First-principles data

GGA-PBE predicts that Ag₃Cd [I4/mmm] has a density of states within about 0.2 eV of the Fermi level of 0.261 states/eV per atom and a mean Fermi velocity of 14.04 10⁵ m/s.
r²SCAN0 gives Ge₂SbScTe₅ [P3m1] ([11̄00] axis strained uniaxially by +1%) a theoretical smallest direct gap of 1.211 eV.
DFT-LDA gives Rb2ScAgBr6 [P4/mmm] (P4/mmm order with 33% unlike pairs) a theoretical band gap of 0.00 eV.
GGA-PBEsol gives AgCuO [Cmme] ([001] axis strained uniaxially by -1%) a lowest optical phonon at the zone centre (negative if imaginary) of 34.53 cm⁻¹.
DFT-LDA predicts that Ge₂SSe₃Sn₂ [Pm] has a theoretical smallest direct gap of 0.764 eV.
GGA-PBEsol predicts that GeO₆Si₂ [C222] ([100] axis strained uniaxially by +1.6%) has a volume of 14.7 Å³/atom.
Experimentally, LaHg (Pm-3m) has a volume of 28.85 Å³/atom (diffraction). r²SCAN predicts that CsCl-type LaHg [Pm-3m] has a volume of 29.9 Å³/atom.
Experimentally, S (Fddd) at ambient pressure has a volume of 25.32 Å³/atom (diffraction). PET-OMat-S (machine-learned potential) predicts that S [Pbam] (at 4.5 gigapascals) has a volume of 18.7 Å³/atom.